Compound & Space group & Case & Method & Remark & Result & experiment \\
\hline
PtSn3S4Se2Te2 & Cm & - & rVV10 & - & GH 18.13 GPa; isotropic Young's modulus in the Voigt–Reuss–Hill (VRH) scheme 46.73 GPa; max. Γ phonon freq. (computed cell) 269.0 cm-1; formation energy referenced to the Pm phases of Pt2S2SeTe and Sn2S2SeTe -22.50 meV atom⁻¹; Poisson's ratio νH in the Hill approximation 0.289 & - \\
ZnCdMg2Te4 & P-4m2 & at p = 6 GPa & WC & - & calculated band-gap energy 1.7 eV & - \\
RhCu & P4/mmm & - & PBEsol & - & intraband plasma energy for polarisation parallel to the c axis 5.816 eV; direction-averaged ρλ 4.746 10⁻¹⁶ Ω m²; ρ0λ within the basal plane 4.342 10⁻¹⁶ Ω m²; ρλ product along [001] 5.831 10⁻¹⁶ Ω m² & - \\
BiAlZn2O6 & R3 & (11-20) biaxial strain, ε∥ = -3%, ε⊥ = 0 & r²SCAN & - & elastic strain energy 24.31 meV atom⁻¹; average in-plane stress (σxx + σyy)/2 (tensile > 0) -12.86 GPa & - \\
V2Ta Laves phase & Fd-3m & (111) biaxial strain, ε∥ = +1.6%, ε⊥ = 0 & SCAN+rVV10 & - & N(E) within ~0.2 eV of EF 1.544 states/eV per atom; elastic strain energy 10.23 meV atom⁻¹; average in-plane stress (σxx + σyy)/2 (tensile > 0) 7.451 GPa & - \\
FeTi4 & I4/m & - & vdW-DF-cx & - & volume 15 Å³/atom & - \\
alpha′-Ga2S3 & Cc & -0.5% [010] uniaxial strain & PET-OMat-S (machine-learned potential) & - & volume 23 Å³/atom & unstrained Ga2S3 (Cc): volume 21.34 Å³/atom (294 K, diffraction) \\
KLa2NbO6 & C2/m & +2% biaxial strain in the (001) plane & r²SCAN & - & calculated smallest valence-to-conduction band gap at the same k-point 4.234 eV & - \\
trigonal BaSi2 & P-3m1 & - & LDA & - & N(E) within ~0.2 eV of EF 0.353 states/eV per atom; avg. Fermi velocity vF 6.020 10⁵ m/s & - \\
CN & Pnnm & +0.8% (010) biaxial strain & r²SCAN & - & lattice parameter along the a axis 3.969 Å; unit cell dimension b 5.273 Å; lattice parameter c 2.385 Å; mass per unit volume 3.462 g/cm3; nearest-neighbor distance averaged over all atoms 1.437 Å; shortest N–neighbor distance in the first coordination shell 1.437 Å & CN (Pnnm): a = 3.935 Å (single crystal, synchrotron single-crystal XRD, on the paper's own axes) \\
NiPt3Hf4Ge4 & R3m & - & PET-OMat-S (machine-learned potential) & - & E_form -0.9 eV atom⁻¹ & - \\
InLi2O2F & P-3m1 & - & PBEsol & doubtful & hole conductivity effective mass (directional harmonic mean) 1.241 m₀ & - \\
NiMn2Cr & Fm-3m & - & PET-OMat-S (machine-learned potential) & without LO-TO splitting & highest optical phonon frequency at Γ 225 cm-1 & - \\
InAu3Sb2 & I4/mmm & - & r²SCAN & - & N(E) within ~0.2 eV of EF 0.389 states/eV per atom & - \\
NiIrMnTi & Pmmm & - & PBEsol+SOC & not the ground state & magnetic moment per atom 0.9 μB/atom & - \\
Ga7NAs6 & I-4m2 & - & PET-OMAD-S (machine-learned potential) & - & C44 51.66 GPa; Poisson's ratio νH in the Hill approximation 0.268; empirical Vickers hardness estimate 6.074 GPa; longitudinal wave velocity of the polycrystalline aggregate 4.825 km/s; isotropic aggregate VS 2.717 km/s; ΘD (elastic) 327.7 K & - \\
BiAlScLiO6 & R3 & - & PBEsol & - & total (electronic + ionic) dielectric constant 15 & - \\
Ti2MoAlN2 & Imm2 & at 16 GPa & r²SCAN+SOC & - & N(E) within ~0.2 eV of EF 0.594 states/eV per atom & - \\
TiMgN2 & I41/amd & - & MACE-MPA-0 (machine-learned potential) & - & lowest optical phonon frequency at Γ (imaginary shown as negative) -140.7 cm-1 & - \\
Nb2MoAl9 & Fmmm & - & PBEsol & - & isotropic aggregate VS 4.565 km/s; ΘD (elastic) 604.2 K & - \\
Ga2YGe2 & I4/mmm & - & HSE06 & - & volume 20 Å³/atom & - \\
TaGaBa2O6 & Fm-3m & - & PBEsol & - & E_form -2.9 eV atom⁻¹ & - \\
PtTa & P4/nmm & - & WC & - & N(E) within ~0.2 eV of EF 0.471 states/eV per atom; avg. Fermi velocity vF 5.541 10⁵ m/s & - \\
PbGe3Si8 & P3m1 & - & PET-OMAD-S (machine-learned potential) & without LO-TO splitting & highest optical phonon frequency at Γ 472 cm-1 & - \\